DFT results

| Crystal | Symmetry | Method | Remark | Result | observed |
|---|---|---|---|---|---|
| Tl-2212 (Tl2212) | - | r2SCAN+rVV10 | in its own antiferromagnetic order | net magnetization 0.00 μB/atom | - |
| orthorhombic perovskite SZO | Pnma | B3LYP | - | cell volume per atom 14.1 Å^3/atom | volume = 13.79 Å³/atom (diffraction) |
| Tl2Cd2(SO4)3 (thallium cadmium sulfate) | P2_13 | PBE+D3 | D3 may have made this false | E_form -1.39 eV/atom | - |
| tarapacaite (potassium chromate(VI)) | - | rev-vdW-DF2 | - | E_form -2.17 eV/atom | formation enthalpy = -1382.8 kJ/mol (298 K) |
| cubic yttria | - | rev-vdW-DF2 | - | lattice parameter along the a axis 10.610 Å | a = 10.6 Å |
| Ru4LaP12 | Im-3 | r²SCAN | - | bulk modulus K 173 GPa | bulk modulus = 172 GPa (filled skutterudite) |
| NiTa2O6 (nickel tantalate) | P4_2/mnm | BEEF-vdW | - | site-resolved spin magnetic moment of Ni 1.58 μ_B | ordered moment = 1.6 μB (for Ni, 1.5 K, neutron powder diffraction) |
| KOH | P21/c | BEEF-vdW, with its ensemble's spread | - | E_form -1.34 eV/atom | KOH (P21/m): formation enthalpy = -425.85 kJ/mol (298 K) |
| Pb2MnO4 | P-421c | PBEsol | in its own antiferromagnetic order | net magnetization 0.00 μB/atom | - |
| AlB2-type titanium diboride | P6/mmm | LAK | - | elastic tensor component C33 475 GPa; elastic tensor component C44 274 GPa; elastic tensor component C66 314 GPa | C33 = 440 GPa (hexagonal, single crystal, 298 K), C44 = 260 GPa (single crystal, dynamic resonance), C66 = 299 GPa (single crystal, 300 K, rectangular parallelepiped resonance) |
| chalcopyrite copper indium telluride | - | HSE06+D3 | - | elastic tensor component C33 72.7 GPa; elastic tensor component C44 30.5 GPa; elastic tensor component C66 30.7 GPa | - |
| hafnium indium carbide MAX phase | - | r2SCAN0 | - | Debye temperature θD 399 K | Debye temperature = 330 K (211 MAX phase, calorimetric) |
| Bi4Pd3Ce3 | I-43d | BLYP | - | site-resolved spin magnetic moment of Ce 0.74 μ_B | - |
| K2SiO3 (potassium metasilicate) | P2_1/c | r2SCANh | - | lattice parameter along the a axis 6.255 Å; b lattice parameter 12.749 Å; lattice constant c 15.705 Å; beta 107.29 deg | - |
| CrLiGe2O6 pyroxene | - | optB86b-vdW | - | lattice parameter along the a axis 9.613 Å; b lattice parameter 8.720 Å; lattice constant c 5.338 Å; beta 103.07 deg | a = 9.792, b = 8.715, c = 5.335 Å (monoclinic pyroxene, low-temperature, 2 K, neutron powder diffraction, on the paper's own axes) |
| NbMn2 | P63/mmc | MS2 | - | net magnetization 0.10 μB/atom | - |
| α-Zn3P2 | P42/nmc | rVV10 | - | lattice parameter along the a axis 8.174 Å; lattice constant c 11.543 Å | a = 8.1, c = 11.45 Å (tetragonal) |
| B20 cobalt monosilicide | - | optB86b-vdW | - | lattice parameter along the a axis 4.416 Å | a = 4.447 Å (FeSi type (B20), X-ray diffraction) |
| Be (beryllium) | P6_3/mmc | vdW-DF2 | - | cell volume per atom 7.8 Å^3/atom | volume = 8.11 Å³/atom (diffraction) |
| Li2SiO3 | Cmc21 | optB86b-vdW | - | lattice parameter along the a axis 9.399 Å; b lattice parameter 5.389 Å; lattice constant c 4.689 Å | a = 9.394, b = 5.404, c = 4.649 Å (298 K, diffraction, on the paper's own axes) |
| monoclinic HfO2 | P21/c | MACE-MPA-0 (a learned potential that was trained on PBE), at its own relaxed structure and not DFT's | - | E_form -3.50 eV/atom | formation enthalpy = -1144.7 kJ/mol (monoclinic, 298 K) |
| bcc iron | - | RPBE | - | isotropic shear modulus 72.3 GPa; polycrystalline elastic modulus E 190 GPa; Poisson's ratio of a randomly oriented polycrystal 0.315; elastic tensor component C11 248 GPa; elastic tensor component C12 133 GPa; elastic tensor component C13 133 GPa | shear modulus = 82 GPa (α bcc), Young's modulus = 207 GPa (annealed), Poisson's ratio = 0.28 (welded), C11 = 237 GPa (bcc, 250 K), C12 = 146.5 GPa (bcc, extrapolated to 0 K) |
| MoPt | Pmma | BEEF-vdW, with its ensemble's spread | - | E_form -0.29 eV/atom | - |
| wurtzite-derived Zn2PN3 | - | HSE06+D3 | - | cell volume per atom 10.2 Å^3/atom | - |